DFT results

Within DFT (LDA), orthorhombic WIrO4 in Cmmm (-0.8% [010] uniaxial strain) is found to have a cell parameter a of 6.471 angstrom, a cell length b of 6.575 angstrom, a c of 3.011 angstrom, a density ρ of 11.41 g cm⁻³, an avg. NN distance rNN of 1.949 angstrom and a minimum first-shell distance around Ir of 1.976 angstrom.
Within DFT-PBE, TiVO3 in R-3 (+1% biaxial strain in the (0001) plane) (remark: not the ground state) is found to have a cell parameter a of 5.089 angstrom, a c of 13.90 angstrom, a density ρ of 4.691 g cm⁻³ and a strain component in the direction normal to (0001) of -1.132 %.
Within DFT-PBEsol, hexagonal ordered Sn0.5Si0.5C in P63mc (+1.5% [11-20] uniaxial strain) is found to have a cell parameter a of 3.323 angstrom, a c of 10.90 angstrom, a density ρ of 5.390 g cm⁻³, an avg. NN distance rNN of 1.951 angstrom, a minimum first-shell distance around Sn of 2.099 angstrom and a largest Sn–ligand distance in the first coordination shell of 2.196 angstrom.
Within DFT-PBE, cubic Lu6Ni8Zn15 in Fm-3m is found to have a cell parameter a of 12.27 angstrom.
GeSiO4 in Cmmm (+2% uniaxial strain along [100]) was studied in DFT-r2SCAN, where its cell parameter a equals 6.168 angstrom, its cell length b equals 6.124 angstrom, its c equals 2.757 angstrom, its density ρ equals 5.252 g cm⁻³, its avg. NN distance rNN equals 1.815 angstrom and its minimum first-shell distance around Si equals 1.786 angstrom.
Within DFT-PBEsol, B1 barium selenide is found to have a cell parameter a of 6.548 angstrom, a density ρ of 5.116 g cm⁻³, an avg. NN distance rNN of 3.274 angstrom, a minimum first-shell distance around Ba of 3.274 angstrom and a largest Ba–ligand distance in the first coordination shell of 3.274 angstrom. Measurements on it find a = 6.59 Å (powder, X-ray diffraction) and a density of 5.02 g/cm³ (B1).
Within DFT-PBEsol, Sm-123 (SmBCO) is found to have a cell parameter a of 3.803 angstrom, a cell length b of 3.875 angstrom, a c of 11.53 angstrom, a density ρ of 7.110 g cm⁻³, an avg. NN distance rNN of 2.073 angstrom and a minimum first-shell distance around Ba of 2.723 angstrom. In experiments on Ba2SmCu3O7 (Pmmm), a = 3.85, b = 3.906, c = 11.734 Å (diffraction, on the paper's own axes).
Within DFT-PBE, tetragonal LaNi2P2 in I4/mmm (-2% [110] uniaxial strain) is found to have a cell parameter a of 3.979 angstrom, a density ρ of 6.852 g cm⁻³, an avg. NN distance rNN of 2.454 angstrom, a minimum first-shell distance around La of 3.058 angstrom, a largest La–ligand distance in the first coordination shell of 3.145 angstrom and an average Poisson strain of 0.717 %. When unstrained LaNi2P2 (I4/mmm) is measured, a = 4.01, c = 9.604 Å (295 K, X-ray diffraction).
Ce2SnPbO6 in R3 was studied in DFT-PBEsol, where its cell parameter a equals 6.173 angstrom, its c equals 14.73 angstrom, its density ρ equals 7.194 g cm⁻³, its avg. NN distance rNN equals 2.244 angstrom, its minimum first-shell distance around O equals 2.193 angstrom and its largest O–ligand distance in the first coordination shell equals 2.448 angstrom.
Within DFT-r2SCAN, trigonal ordered Cd0.5Hg0.5Se in P3m1 is found to have a cell parameter a of 4.363 angstrom, a c of 7.116 angstrom, a density ρ of 6.667 g cm⁻³, an avg. NN distance rNN of 2.667 angstrom, a minimum first-shell distance around Se of 2.659 angstrom and a largest Se–ligand distance in the first coordination shell of 2.685 angstrom.
monoclinic ordered GeS0.25Se0.75 in Pm (+1.2% [100] uniaxial strain) was studied in rVV10, where its cell parameter a equals 4.562 angstrom, its cell length b equals 3.870 angstrom, its c equals 11.10 angstrom, its density ρ equals 4.740 g cm⁻³, its avg. NN distance rNN equals 2.566 angstrom and its minimum first-shell distance around Se equals 2.614 angstrom.
hexagonal ReFeAs in P-62m (at a pressure of 7.5 GPa) was studied in DFT-PBE, where its cell parameter a equals 5.863 angstrom, its c equals 3.877 angstrom, its density ρ equals 13.68 g cm⁻³, its avg. NN distance rNN equals 2.319 angstrom, its minimum first-shell distance around Fe equals 2.231 angstrom and its largest Fe–ligand distance in the first coordination shell equals 2.872 angstrom.
tetragonal Ba2MnHgS4 in P4/mmm (spin polarisation off) was studied in DFT-PBE, where its cell parameter a equals 4.510 angstrom, its c equals 10.90 angstrom, its density ρ equals 4.930 g cm⁻³ and its avg. NN distance rNN equals 2.559 angstrom.
tetragonal YSc2GaN4 in I4/mmm was studied in DFT-PBEsol, where its cell parameter a equals 4.600 angstrom, its c equals 8.827 angstrom, its density ρ equals 5.416 g cm⁻³, its avg. NN distance rNN equals 2.174 angstrom, its minimum first-shell distance around Sc equals 2.207 angstrom and its largest Sc–ligand distance in the first coordination shell equals 2.303 angstrom.
Within DFT-PBEsol, rhombohedral Al7Te10 in R32 is found to have a cell parameter a of 14.41 angstrom, a c of 17.89 angstrom, a density ρ of 4.540 g cm⁻³, an avg. NN distance rNN of 2.608 angstrom, a minimum first-shell distance around Al of 2.564 angstrom and a largest Al–ligand distance in the first coordination shell of 2.681 angstrom. In experiments on it, a = 14.395, c = 17.932 Å (crystal structure determination).
rhombohedral Hf2Zr2CN2 in R3m (-0.75% biaxial strain parallel to (0001)) was studied in DFT-PBEsol, where its cell parameter a equals 3.191 angstrom, its c equals 31.89 angstrom, its density ρ equals 10.26 g cm⁻³, its avg. NN distance rNN equals 2.246 angstrom, its minimum first-shell distance around N equals 2.229 angstrom and its largest N–ligand distance in the first coordination shell equals 2.309 angstrom.
Within DFT-PBE, MgZnO2 in R3m (at 6 GPa) is found to have a cell parameter a of 3.223 angstrom, a c of 15.66 angstrom, a density ρ of 4.302 g cm⁻³, an avg. NN distance rNN of 1.961 angstrom, a minimum first-shell distance around Zn of 1.974 angstrom and a largest Zn–ligand distance in the first coordination shell of 1.983 angstrom.
W2ZrS6 in P3m1 was studied in PBE+D3(BJ), where its cell parameter a equals 3.271 angstrom, its c equals 17.93 angstrom, its density ρ equals 6.513 g cm⁻³, its avg. NN distance rNN equals 2.457 angstrom, its minimum first-shell distance around W equals 2.430 angstrom and its largest W–ligand distance in the first coordination shell equals 2.433 angstrom.
rhombohedral lithium hexafluoroarsenate (LiAsF6) in R-3 was studied in DFT-r2SCAN (remark: doubtful: two programs disagree under PBEsol), where its cell parameter a equals 4.888 angstrom. When it is measured, a = 5.016, c = 13.028 Å (powder XRD).
Cu3PAs in P-6m2 (at 8 GPa) was studied in DFT-PBEsol, where its cell parameter a equals 3.697 angstrom, its c equals 6.616 angstrom, its density ρ equals 6.289 g cm⁻³, its avg. NN distance rNN equals 2.197 angstrom, its minimum first-shell distance around As equals 2.432 angstrom and its largest As–ligand distance in the first coordination shell equals 2.432 angstrom.
Within DFT-PBEsol, TiNi4As2 in P42/mnm (+3% uniaxial strain along [110]) is found to have a cell parameter a of 6.956 angstrom, a c of 3.660 angstrom, a density ρ of 8.116 g cm⁻³, an avg. NN distance rNN of 2.367 angstrom, a minimum first-shell distance around Ni of 2.288 angstrom and a largest Ni–ligand distance in the first coordination shell of 2.570 angstrom.
Within DFT-PBEsol, rhombohedral strontium stannate (SrSnO3) in R-3 (-2% [0001] uniaxial strain) is found to have a cell parameter a of 5.638 angstrom, a c of 15.77 angstrom, a density ρ of 5.837 g cm⁻³, an avg. NN distance rNN of 2.140 angstrom, a minimum first-shell distance around Sn of 2.073 angstrom and a largest Sn–ligand distance in the first coordination shell of 2.130 angstrom. Experiment gives unstrained SrSnO3 (orthorhombic, Pnma) a density of 6.56 g/cm³ (powder, X-ray density).
Mg2VO4 in Fd-3m was studied in DFT (LDA), where its cell parameter a equals 8.241 angstrom, its density ρ equals 3.882 g cm⁻³, its avg. NN distance rNN equals 1.872 angstrom, its minimum first-shell distance around V equals 1.800 angstrom and its largest V–ligand distance in the first coordination shell equals 1.800 angstrom. As measured, Mg2VO4 (Fd-3m) has a = 8.389 Å (spinel, slowly cooled) and a density of 3.66 g/cm³ (spinel, X-ray density).
tetragonal rutile vanadium dioxide was studied in DFT-PBEsol, where its cell parameter a equals 4.536 angstrom, its c equals 2.802 angstrom, its density ρ equals 4.777 g cm⁻³ and its avg. NN distance rNN equals 1.905 angstrom. Measurements on it find a = 4.54 Å (rutile, X-ray diffraction) and a density of 4.65 g/cm³ (tetragonal, theoretical density).
Ba2ZrTiO6 in P4/mmm (+2% uniaxial strain along [110]) was studied in DFT (LDA), where its cell parameter a equals 4.093 angstrom, its c equals 8.029 angstrom, its density ρ equals 6.294 g cm⁻³, its avg. NN distance rNN equals 2.158 angstrom, its minimum first-shell distance around Zr equals 2.047 angstrom and its largest Zr–ligand distance in the first coordination shell equals 2.102 angstrom.
trigonal CdZn5SeTe5 in P3m1 was studied in DFT-PBEsol, where its cell parameter a equals 4.274 angstrom, its c equals 21.20 angstrom, its density ρ equals 5.726 g cm⁻³, its avg. NN distance rNN equals 2.600 angstrom, its minimum first-shell distance around Cd equals 2.743 angstrom and its largest Cd–ligand distance in the first coordination shell equals 2.782 angstrom.
orthorhombic Hf2CoNi3Si4 in C222 (-1% [100] uniaxial strain) was studied in DFT-PBEsol, where its cell parameter a equals 5.177 angstrom, its cell length b equals 9.674 angstrom, its c equals 5.233 angstrom, its density ρ equals 8.925 g cm⁻³, its avg. NN distance rNN equals 2.352 angstrom and its minimum first-shell distance around Co equals 2.230 angstrom.
trigonal K14Mn2O9 in P-3 was studied in PBE+U, where its cell parameter a equals 7.594 angstrom and its c equals 10.72 angstrom.
An atomically thin sheet of Hf2TiS6 was studied in DFT-PBEsol, where its cell parameter a equals 3.529 angstrom, its cell length b equals 18.31 angstrom, its avg. NN distance rNN equals 2.467 angstrom, its vertical height h between the lowest and highest atoms equals 2.954 angstrom, its minimum first-shell distance around Ti equals 2.421 angstrom and its largest Ti–ligand distance in the first coordination shell equals 2.441 angstrom.
chalcopyrite magnesium silicon phosphide in I-42d (-0.8% [001] uniaxial strain) was studied in DFT-PBEsol, where its cell parameter a equals 5.752 angstrom, its c equals 9.996 angstrom, its density ρ equals 2.297 g cm⁻³, its avg. NN distance rNN equals 2.321 angstrom, its minimum first-shell distance around P equals 2.247 angstrom and its largest P–ligand distance in the first coordination shell equals 2.247 angstrom. In the lab, unstrained MgSiP2 (I-42d) shows a = 5.72, c = 10.11 Å. In the lab, unstrained MgSiP2 (chalcopyrite, I-42d) shows a density of 2.3 g/cm³ (298 K, X-ray).
Cu3AsS4 in Pmn21 was studied in DFT-PBE, where its cell parameter a equals 7.471 angstrom, its cell length b equals 6.478 angstrom, its c equals 6.188 angstrom, its density ρ equals 4.367 g cm⁻³, its avg. NN distance rNN equals 2.288 angstrom and its minimum first-shell distance around As equals 2.284 angstrom. When it is measured, a = 7.413, b = 6.44, c = 6.158 Å (diffraction, on the paper's own axes) and the density is 4.5 g/cm³ (enargite, specific gravity).
Within DFT-r2SCAN, trigonal ordered InP0.25As0.25Sb0.5 in P3m1 (-0.75% biaxial strain parallel to (0001)) is found to have a cell parameter a of 4.400 angstrom, a c of 14.67 angstrom, a density ρ of 5.460 g cm⁻³, an avg. NN distance rNN of 2.677 angstrom, a minimum first-shell distance around In of 2.564 angstrom and a largest In–ligand distance in the first coordination shell of 2.841 angstrom.